rock-salt CsH (Fm-3m, No. 225) / DFT-PBEsol / maximum zone-centre vibrational frequency of the computational cell 489.5 1/cm / ν_H 0.204 / polycrystalline longitudinal elastic wave velocity v_l 2.363 km/s / transverse acoustic velocity v_T in polycrystalline form 1.440 km/s / Debye temperature from elastic constants 151.3 K
face-centered cubic Au / DFT (LDA) / maximum zone-centre vibrational frequency of the computational cell 155.4 1/cm / ν_H 0.437 / polycrystalline longitudinal elastic wave velocity v_l 3.407 km/s / transverse acoustic velocity v_T in polycrystalline form 1.141 km/s / Debye temperature from elastic constants 151.2 K [lab value: Poisson's ratio 0.42 (fcc, as drawn), longitudinal speed of sound 3.24 km/s (approximate), transverse speed of sound 1200 m/s, or 1.2 km/s (293 K, hard-drawn), Debye temperature 165 K (fcc, 0 K, calorimetric)]
zinc-blende GaN / DFT-PBEsol / maximum zone-centre vibrational frequency of the computational cell 667.7 1/cm / ν_H 0.262 / polycrystalline longitudinal elastic wave velocity v_l 7.342 km/s / transverse acoustic velocity v_T in polycrystalline form 4.170 km/s / Debye temperature from elastic constants 613.9 K [lab value: GaN (P63mc): Poisson's ratio 0.255 (isotropic average of measured elastic constants), longitudinal speed of sound 7.8 km/s (from the single-crystal elastic constants), transverse speed of sound 4.444 km/s (single crystal, average of measured single-crystal elastic constants), Debye temperature 600 K (298 K)]
cubic Ta (Im-3m, No. 229) / DFT-PBEsol / maximum zone-centre vibrational frequency of the computational cell 169.3 1/cm / ν_H 0.345 / polycrystalline longitudinal elastic wave velocity v_l 4.253 km/s / transverse acoustic velocity v_T in polycrystalline form 2.068 km/s / Debye temperature from elastic constants 265.6 K [lab value: Poisson's ratio 0.35 (body-centered cubic), longitudinal speed of sound 4159 m/s (293 K), transverse speed of sound 2.09 km/s (polycrystal), Debye temperature 231 K (calorimetric)]
orthorhombic Al1 B1 N2 (Pmc21, No. 26) / DFT-PBEsol / maximum zone-centre vibrational frequency of the computational cell 1007 1/cm / mixing enthalpy with respect to P63mc AlN and P63mc BN 244.4 meV atom⁻¹